According to WC, PtTe (P63/mmc) (keeping the MgTe lattice) has a mean density of states in a window of roughly ±0.2 eV centred on E_F of 0.689 states/eV per atom and an average v_F of 4.778 10⁵ m/s. At the MACE-MPA-0 (machine-learned potential) level, Tl2Se (thallous selenide) (P-3m1) (keeping the In2Se lattice) shows a compression modulus of 37 GPa. According to PET-MAD-S 1.6 (machine-learned potential), 4H-germanium has a mean atomic volume of 23.0 Å³/atom. Measurements on Ge (Fd-3m) find a volume of 22.64 Å³/atom (298 K, diffraction). At the PBEsol level, Pt3Ni4Si (P4/mmm) (at 9 GPa) shows a spin polarization near E_F of -21.70 % and a maximum local spin moment of 0.512 μ_B. At the r2SCAN level, MnCo3Pd (Imm2) (biaxially strained by -1.2% in the (010) plane) shows a magnetization M of 1.79 Bohr magnetons per atom. At the rMS-RPBEl level, Zr3SSe2Te3 (P3m1) (remark: doubtful: it includes the strain energy of another functional's geometry) shows a formation energy per atom of -1.14 eV atom⁻¹. At the PBEsol level, FePd2Co5 (I4/mmm) (at 1.5 GPa) shows a mean atomic volume of 11.6 Å³/atom. According to PBEsol, TeSe3O (P1) (biaxially strained by +1.5% in the (001) plane) has a mean atomic volume of 24.5 Å³/atom. At the RPA@r²SCAN level, TiFeGe (P63/mmc) (remark: doubtful: it includes the strain energy of another functional's geometry) shows a formation energy per atom of -0.36 eV atom⁻¹. At the HSE06+D3 level, C6H16O14 (P-1) (at 8 GPa) shows a largest H–ligand distance in the first coordination shell of 1.020 Å and a volume change of -14.42 %. According to PBEsol, Cu2ZnIn2Se5 (Cm) has a lowest zone-centre optic mode frequency (negative when imaginary) of 41.41 cm-1. At the rev-vdW-DF2 level, Sn2STe (P4/mmm) shows a formation energy per atom of -0.35 eV atom⁻¹. According to HSE06, Pb2CoTeO6 (R-3) (+1.2% uniaxial strain along [0001]) has a mean atomic volume of 12.9 Å³/atom. As measured, unstrained Pb2CoTeO6 (Fm-3m) has a volume of 12.82 Å³/atom (diffraction). At the HSE06 level, Ti3Nb3C4 (P3m1) shows a mean density of states in a window of roughly ±0.2 eV centred on E_F of 0.440 states/eV per atom. According to r2SCAN, Rh2Pt3Cu2 (R3m) (at 16 GPa) has a mean density of states in a window of roughly ±0.2 eV centred on E_F of 1.125 states/eV per atom. According to r2SCAN, Mg2Sn4CN (P-3m1) has a mean atomic volume of 19.1 Å³/atom.